DFT results

[PET-OMAD-S (machine-learned potential)] Pb4SSeTe2 [Pm], at 0.5 GPa: mean atomic volume = 35.8 A^3/atom
[PET-OMat-S (machine-learned potential)] SnSiGeO6 [#1]: mean atomic volume = 15.2 A^3/atom
[PET-OMAD-S (machine-learned potential)] hexagonal La2O3 [P-3m1], at 9 GPa (remark: doubtful: it relaxed to a cell whose proportions differ from the given one's by over 8%): mean atomic volume = 14.6 A^3/atom; vs observed: La2O3 (Ia-3) at ambient pressure: volume = 18.62 Å³/atom (diffraction)
[PET-MAD-S 1.6 (machine-learned potential)] WGeSi [#107], +1.5% biaxial strain in the (001) plane: mean atomic volume = 14.5 A^3/atom
[DFT (PBEsol)] SnGe2Te3 [#123], at 8 GPa: mean atomic volume = 24.5 A^3/atom
[r2SCAN meta-GGA] In [Fm-3m]: mean atomic volume = 26.4 A^3/atom; vs observed: In (I4/mmm): volume = 26.14 Å³/atom (diffraction)
[PET-OMat-S (machine-learned potential)] L10 FePd [P4/mmm], at 5 GPa: mean atomic volume = 12.7 A^3/atom
[r²SCAN+D3(BJ)] ordered K1.5Na1.5Bi [#187]: mean atomic volume = 37.0 A^3/atom
[CHGNet 0.3.0 (machine-learned potential)] L12 LiAl3: mean atomic volume = 16.3 A^3/atom
[PET-MAD-S 1.6 (machine-learned potential)] Cd2AgAl [F-43m]: mean atomic volume = 19.2 A^3/atom
[SevenNet-0+D3(BJ) (machine-learned potential)] Be2ZnCd3Se6 [#1]: mean atomic volume = 23.2 A^3/atom
[PBE+D3(BJ)] InGaSSe [P-6m2]: mean atomic volume = 25.3 A^3/atom
[DFT (PBEsol)] GeSc2SeTe3 [Imm2]: mean atomic volume = 26.6 A^3/atom
[DFT (PBEsol)] E-phase TiNiSi, -1% biaxial strain in the (001) plane: mean atomic volume = 12.6 A^3/atom; vs observed: unstrained TiNiSi (Pnma): volume = 13.19 Å³/atom (diffraction)
[DFT (PBEsol)] CoIrAl2 [#225]: mean atomic volume = 12.4 A^3/atom
[MACE-MPA-0 (machine-learned potential)] spinel CuCrTiS4 [#74]: mean atomic volume = 17.8 A^3/atom
[DFT (PBEsol)] CdHg2S3 [#156]: mean atomic volume = 25.3 A^3/atom
[GFN1-xTB (tight binding)] SnSi5C6 [#156], -1% uniaxial strain along [0001]: mean atomic volume = 11.5 A^3/atom
[DFT (PBE)] CoPtCu [#156]: mean atomic volume = 13.2 A^3/atom
[DFT (PBE)] rock-salt ScSe [Fm-3m]: mean atomic volume = 20.6 A^3/atom; vs observed: volume = 20.09 Å³/atom (diffraction)
[DFT (PBEsol)] LaBiScAlO6 [#82]: mean atomic volume = 11.8 A^3/atom
[GFN1-xTB (tight binding)] TiNbS4 [#187]: mean atomic volume = 16.4 A^3/atom
[PET-OMAD-S (machine-learned potential)] In3As2Sb [#156]: mean atomic volume = 30.3 A^3/atom
[r²SCAN+rVV10] TaNbN2 [Pmmn], at 5 GPa: mean atomic volume = 10.5 A^3/atom